- tetragonal SrCaRh2Ge2 (space group P4mm, No. 99): GGA-PBEsol E_f -0.75 eV/atom
- tetragonal Nb5Ni (space group P4/mmm, No. 123): GGA-PBEsol lowest optical phonon frequency at Γ (imaginary shown as negative) 69.37 cm-1
- W2SiGe (space group Cmmm): GGA-PBEsol (remark: without LO-TO splitting) highest-frequency Γ mode without LO–TO splitting 391 cm-1
- zinc-blende CdSe, -2% biaxial strain in the (110) plane: r2SCAN meta-GGA cell volume per atom 28.3 Å³/atom [experimental value: unstrained CdSe (P63mc): volume = 28.05 Å³/atom (diffraction)]
- orthorhombic InGa2AlSb4 (space group Amm2, No. 38), -3% biaxial strain in the (100) plane, other dimensions held: r2SCAN+D4 computed lowest direct band-gap energy E_dir 0.537 eV
- Ti3In2 (space group R-3m): WC magnetization M 0.26 μB per atom
- tetragonal Mg2AgGaSe4 (space group I-42m, No. 121), +1.12% shear strain between [100] and [001]: HSE06 hybrid DFT computed band-gap energy 2.48 eV
- monoclinic VAs2 (space group C2/m, No. 12): GGA-PBEsol cell volume per atom 15.6 Å³/atom
- CaCo2SiSn (space group I4mm): MACE-MPA-0 (machine-learned potential) C44 55.94 GPa, Voigt-Reuss-Hill Poisson ratio ν_VRH 0.302, polycrystalline longitudinal elastic wave velocity v_l 5.361 km s⁻¹, speed of sound (shear waves, polycrystal) 2.856 km s⁻¹, θ_D^el 368.4 K
- orthorhombic Bi4Se3O4 (space group Amm2, No. 38): HSE03 (remark: doubtful) hole effective mass (harmonic mean over directions) 0.437 m_e
- tetragonal AgBGeO4 (space group I-4, No. 82): GGA-PBEsol (remark: doubtful) hole effective mass (harmonic mean over directions) 2.963 m_e
- rhombohedral Hf2BSe (space group R3m, No. 160), on the lattice of Hf2CSe: r2SCAN meta-GGA computed band-gap energy 0.00 eV
- tetragonal InAl2NP2 (space group I-4m2, No. 119): WC (remark: doubtful: the gap is so narrow that the bands may be inverted) average electron effective mass 0.07 m_e
- rhombohedral InGaZnO4 (space group R3m, No. 160), -1% biaxial strain in the (0001) plane: r2SCAN meta-GGA unit-cell parameter a 3.286 Å, lattice parameter c 26.05 Å, ρ 6.419 g/cc, average nearest-neighbor distance 1.982 Å, minimum first-shell distance around Zn 1.972 Å, maximum distance from Zn to its first-shell neighbors 1.988 Å [experimental value: InGaZnO4 (R-3m): density = 6.1 g/cm³ (single crystal, epitaxial film, X-ray reflectivity)]
- monoclinic Sr2ZnAsSb (space group P2_1/m, No. 11): r2SCAN meta-GGA average electron effective mass 0.52 m_e
- orthorhombic InAlN2 (space group Pmc2_1, No. 26), -2.4% biaxial strain in the (010) plane, other dimensions held: r2SCAN meta-GGA strain-induced change in total energy 20.14 meV per atom, mean in-plane stress σ_∥ (positive = tensile) -10.68 GPa
- V3Mo3Al2C4 (space group P-3m1): GGA-PBEsol density of states within about 0.4 eV of the Fermi energy 0.676 states/eV per atom, G_Hill 134.6 GPa, VRH Young's modulus 334.5 GPa, C11 383.3 GPa, C12 106.0 GPa, C13 150.7 GPa
- orthorhombic Zr2PdSi2 (space group Immm, No. 71): GGA-PBEsol density of states within about 0.2 eV of the Fermi energy 0.626 states/eV per atom, G_Hill 98.75 GPa, VRH Young's modulus 246.9 GPa, Drude ħω_p (rms average over x, y and z) 4.065 eV, direction-averaged resistivity scaling figure of merit (ρ_0λ) 13.34 10⁻¹⁶ Ω m², Voigt-Reuss-Hill Poisson ratio ν_VRH 0.250
- CsCl-type YZn, at 2 GPa: GGA-PBEsol density of states within about 0.2 eV of the Fermi energy 1.164 states/eV per atom, mean carrier speed at the Fermi energy 2.800 10⁵ m/s, G_Hill 36.18 GPa, VRH Young's modulus 93.31 GPa, C11 103.1 GPa, C12 59.29 GPa [experimental value: YZn (Pm-3m) at ambient pressure: C11 = 99.7 GPa (single crystal, single-crystal measurement), C12 = 46.5 GPa (single crystal, single-crystal measurement)]
- tetragonal Sc2MnAuC (space group P4/mmm, No. 123), at 2 GPa: r2SCAN meta-GGA (remark: not the ground state) lowest optical phonon frequency at Γ (imaginary shown as negative) 77.17 cm-1
- rhombohedral AlSc3O6 (space group R3, No. 146): HSE06 hybrid DFT (remark: doubtful: it includes the strain energy of another functional's geometry) E_f -3.54 eV/atom
- orthorhombic La3Y3Zn3AlSn2 (space group Imm2, No. 44): GGA-PBEsol (remark: without LO-TO splitting) highest-frequency Γ mode without LO–TO splitting 235 cm-1
- SnPbGe2 (space group Pmc21), -1.6% biaxial strain in the (001) plane: r2SCAN meta-GGA lowest optical phonon frequency at Γ (imaginary shown as negative) 27.45 cm-1
- HfNiP (space group P-6m2): MACE-MPA-0 (machine-learned potential) cell volume per atom 14.5 Å³/atom
- Sr2GaGe (space group Amm2), on the lattice of Ca2GaGe: r2SCAN meta-GGA (remark: doubtful) EPC constant λ 0.298, electron mean free path λ (300 K) 4.301 nm
- hexagonal Fe3GaSi2 (space group P6/mmm, No. 191), +1.6% biaxial strain in the (0001) plane: r2SCAN meta-GGA lattice strain Δd/d_0 of the (0001) planes -0.738 %
- cubic NbO (space group Pm-3m, No. 221), +3% biaxial strain in the (110) plane: SOGGA11 density of states within about 0.2 eV of the Fermi energy 0.398 states/eV per atom, strain-induced change in total energy 29.00 meV per atom, mean in-plane stress σ_∥ (positive = tensile) 12.76 GPa
- CoPb2 (space group I4/mcm): GGA-PBEsol C33 148.7 GPa, C44 24.59 GPa, Voigt-Reuss-Hill Poisson ratio ν_VRH 0.319, polycrystalline longitudinal elastic wave velocity v_l 3.259 km s⁻¹, speed of sound (shear waves, polycrystal) 1.679 km s⁻¹, θ_D^el 205.7 K
- monoclinic KNa3H2O2Cl2 (space group Pm, No. 6): DFT-LDA cell volume per atom 15.1 Å³/atom
- rhombohedral Cd3Hg2SeTe4 (space group R3m, No. 160): r2SCAN meta-GGA lowest optical phonon frequency at Γ (imaginary shown as negative) 16.35 cm-1, lattice thermal conductivity at 300 K, averaged over x, y and z 1.329 W/mK, κ_L (⊥ c, 300 K) 1.478 W/mK, isotropic average of the lattice thermal conductivity tensor at 300 K in the absence of isotopic disorder 1.335 W/mK
- tetragonal YScTe (space group P4/nmm, No. 129): MACE-MPA-0 (machine-learned potential) compression modulus 68 GPa
- cubic TiIrHgAl (space group F-43m, No. 216): GGA-PBEsol (remark: without LO-TO splitting) highest-frequency Γ mode without LO–TO splitting 249 cm-1